Computed values

compound & symmetry & case & theory & remark & result & experiment \\
\hline
ZnMg$_{2}$Ba$_{3}$ & P4/mmm & neutral native Zn interstitial (Zn$_{\mathrm{i}}$), 24-atom cell, from the pure elements & r²SCAN+SOC & doubtful: it includes the strain energy of another functional's geometry & formation enthalpy 0.31 eV & - \\
(100)-oriented Co$_{3}$Fe$_{4}$ surface & I4/mmm & 5.6 Å film & EAM (force field) & - & specific surface energy 1.93 J/m2 & - \\
CuNb2O6 & P-1 & - & GGA-PBEsol & not the ground state & average volume per atom 12.4 Å³/atom & CuNb2O6 (Pbcn): volume 11.26 Å³/atom (diffraction) \\
Ni2SnSb & Pmmn & - & MS1 & doubtful: it includes the strain energy of another functional's geometry & heat of formation -0.34 eV atom⁻¹ & - \\
NbTa$_{4}$CN$_{4}$ & P3m1 & Sb replacing Nb (SbNb), 1 in 4 & LAK & doubtful: it includes the strain energy of another functional's geometry & ΔE$_{sub}$ 5.35 eV & - \\
SnTi$_{5}$ & - & thin film exposing the (100) face, about 8 Å thick, with Hf for the outermost Ti & GGA-PBEsol & - & work function φ 4.25 eV & - \\
In3GaPAs3 & P1 & Ge substituting for As (next to 4 In), 1 in 12 & HSE & doubtful: it includes the strain energy of another functional's geometry & ΔE$_{sub}$ 1.85 eV & - \\
VMg$_{2}$O$_{4}$ & Fd-3m & Ga replacing Mg (Ga$_{\mathrm{Mg}}$), 1 in 8 & GGA-PBEsol & - & a-axis lattice constant 8.330 Å; average distance from the impurity site to the 6 nearest atoms 2.009 Å; change in cell volume per atom 0.096 % & - \\
Na$_{2}$H$_{4}$AlO$_{4}$Cl & P4/nmm & neutral native Cl interstitial (Cl$_{\mathrm{i}}$), 48-atom cell & HSE & - & theoretical width of the largest electronic gap close to E$_{F}$ 3.098 eV; theoretical gap between the highest occupied and lowest unoccupied levels 2.295 eV; total spin moment per cell 1 μB; largest on-site spin moment 0.372 μB & - \\
CuAg$_{2}$Co & R3m & - & r²SCAN & - & density of electronic states g(E) within roughly 0.2 eV on either side of the Fermi level 0.459 states/eV per atom; Fermi velocity averaged over the Fermi surface 6.036 10⁵ m/s; spin polarization around the Fermi energy -41.24 %; largest on-site spin moment 2.065 μB & - \\
(11-20)-oriented CuAuPt$_{2}$ surface & P6$_{3}$/mmc & 5.5 Å film & r²SCAN & - & specific surface energy 1.83 J/m2 & - \\
AuSnSb & F-43m & - & HSE & - & average volume per atom 26.1 Å³/atom & - \\